Formula, Symmetry, System, lab value, Theory, Remark, Result
L10 CoPt, P4/mmm, +0.5% [001] uniaxial strain, "CoPt (P4/mmm): ordered moment 1.7 μB (for Co, on a powder)", PBEsol+SOC, -, density of states within about 0.2 eV of the Fermi energy 1.125 states/eV per atom; highest spin magnetic moment among all atomic sites 1.774 Bohr magnetons; maximum absolute m_orb over all atomic sites 0.091 Bohr magnetons
In2HfSiO7, Cm, -0.8% [001] uniaxial strain, -, evGW@r²SCAN, -, theoretical smallest valence-to-conduction band gap at the same k-point 5.503 eV
BiMoN2, R-3m, -, -, MACE-MPA-0 (machine-learned potential), doubtful: it relaxed to a cell whose proportions differ from the given one's by over 8%, elastic stiffness constant C11 141.7 GPa; elastic stiffness constant C12 94.08 GPa; elastic stiffness constant C13 116.0 GPa; elastic stiffness constant C33 240.1 GPa; elastic stiffness constant C44 -27.84 GPa
MnSn2, I4/mcm, +0.8% uniaxial strain along [001], -, DFT-PBEsol, -, strain energy per atom 0.651 meV atom⁻¹; applied uniaxial stress (σ > 0 for tension) 1.373 GPa
Ga2TeSe, P-6m2, -, -, BLYP+D3(BJ), doubtful: it relaxed to a cell whose proportions differ from the given one's by over 8%, G_Hill 22.98 GPa; Young's modulus (Voigt–Reuss–Hill average) 57.52 GPa; elastic stiffness constant C11 84.73 GPa; elastic stiffness constant C12 24.81 GPa; elastic stiffness constant C13 19.15 GPa; elastic stiffness constant C33 58.63 GPa
EuMg5Ga2, Immm, -, -, SevenNet-0 (machine-learned potential), without LO-TO splitting, highest Γ-point phonon frequency 223 cm-1
Cu3AuMg6, Amm2, -, -, SevenNet-l3i5 (machine-learned potential), -, lowest Γ-point phonon frequency excluding acoustic modes (imaginary reported as negative) 50.60 cm-1
La2Cu2PbSn, P-6m2, -, -, DFT (r2SCAN), -, volume per atom 26 Å³/atom
Ga2Al4P3Sb3, P-4m2, P-4m2 order with 22% unlike pairs, -, DFT-PBEsol, -, volume per atom 24 Å³/atom
Co2Pd8Ga, C2/m, -, -, PET-OMat-S (machine-learned potential), -, E_form -0.1 eV per atom
Au2GaSn2, Cmc21, -, -, hybrid DFT (HSE06), -, theoretical bandgap 0.0 eV
PbS, I4/mmm, -, "PbS (B1, Fm-3m): formation enthalpy -98.6 kJ/mol (298.15 K)", DFT-PBEsol, -, E_form -0.6 eV per atom
Fe7Al, I4/mmm, -, -, MEAM (force field), without LO-TO splitting, highest Γ-point phonon frequency 333 cm-1
ScPt7, Fm-3m, -, -, hybrid DFT (HSE06), doubtful, density of states within about 0.2 eV of the Fermi energy 0.773 states/eV per atom
Co7Ni, I4/mmm, -, -, DFT-PBEsol, doubtful: it relaxed to a cell whose proportions differ from the given one's by over 8%, theoretical bandgap 0.0 eV
LaI3, -, 2D sheet, -, hybrid DFT (HSE06), -, theoretical smallest valence-to-conduction band gap at the same k-point 3.002 eV; harmonic mean of the directional hole effective masses 0.462 m0
orthorhombic LaTaO4, -, +1.5% [100] uniaxial strain, -, DFT-PBEsol, -, theoretical bandgap 3.1 eV
TaV2Si6, C222, +3% biaxial strain in the (001) plane, -, DFT-PBEsol, -, "density of states within about 0.2 eV of the Fermi energy 0.461 states/eV per atom; strain energy per atom 28.62 meV atom⁻¹; average in-plane normal stress (+ tensile, − compressive) 11.00 GPa"
Mn4FeAl2O, P-3m1, -, -, DFT (r2SCAN), doubtful, volume per atom 14 Å³/atom
LaV2Si2C, P4/mmm, -, -, DFT-PBEsol, -, density of states within about 0.2 eV of the Fermi energy 0.611 states/eV per atom
LaCoSn6, P4/mmm, at 1 GPa, -, DFT (r2SCAN), -, ΔV/V0 -1.552 %
layered LiNiO2, R-3m, at 8 GPa, -, DFT-PBEsol, -, net magnetic moment μ 0.2 μB per atom
UO2Br, Cmcm, +0.8% [100] uniaxial strain, unstrained UO2Br (Cmcm): volume 20.63 Å³/atom (diffraction), r²SCAN+D3(BJ), -, volume per atom 21 Å³/atom
Fe5RhCu2, I4/mmm, -, -, MACE-MPA-0 (machine-learned potential), -, E_form 0.1 eV per atom